According to r²SCAN, a KNa₄I₅(100) slab in I4/mmm, no. 139 (9.3 Å thick layer) has an ionization energy of 5.74 eV.
According to mBEEF, a neutral O vacancy (site 4 of 5) in LiMnPO5 in P-1 (32-atom cell, from the pure elements) (remark: doubtful: it includes the strain energy of another functional's geometry) has a defect formation energy of 2.67 eV.
According to HSE, O on the P site (OP) in La₈As₃P₃N in R3̄m, no. 166 (substitution level 1/6) has a density of states within about 0.4 eV of the Fermi level of 0.478 states/eV per atom.
According to PET-OMat-S (machine-learned potential), a V₂GaC(112̄0) slab in P6₃/mmc, no. 194 (7.3 Å thick layer) has a surface energy of 2.63 J/m2.
As measured, bulk HfO2 (monoclinic, P21/c) has a smallest direct gap of 5.61 eV (powder, 300 K, diffuse reflectance). According to r²SCAN, a monoclinic HfO₂(110) slab in P2₁/c, no. 14 (7.2 Å thick layer) has a computed smallest direct gap of 4.527 eV.
According to r²SCAN, Zr₂TiVN₄ in R3m, no. 160 has a volume of 10.6 Å³/atom.
According to MACE-MPA-0 (machine-learned potential), In on the Mg site (InMg) in MgGeP₂ in I4̄2d, no. 122 (substitution level 1/10) has a substitution energy of 1.17 eV.
At the PET-MAD-S 1.6 (machine-learned potential) level, Tl substituting for Ga (4-fold site) in Sr2Rh4ZnGa3 in C222 (1 in 9) shows a substitution energy of 1.01 eV.
At the r²SCAN level, CaV₂B₆ in Immm, no. 71 shows an elastic Debye temperature of 1022 K.
According to HSE, a GaB₃N₃P(112̄0) slab in P3m1, no. 156 (5.8 Å thick layer) has a mean distance to the nearest neighbour of 1.554 Å, a distance between the film's outermost nuclei of 5.211 Å and a shortest distance between two atoms of 1.398 Å.
According to GGA-PBEsol, Ga substituting for Ge (site 3 of 3) in LiCo6Ge6 in P-31m (1 in 18) has a density of states within about 0.4 eV of the Fermi level of 0.817 states/eV per atom.
At the PET-OMAD-S (machine-learned potential) level, a Sc₂N(001) slab in I4₁/amd, no. 141 (4.7 Å thick layer) shows a surface energy of 1.18 J/m2.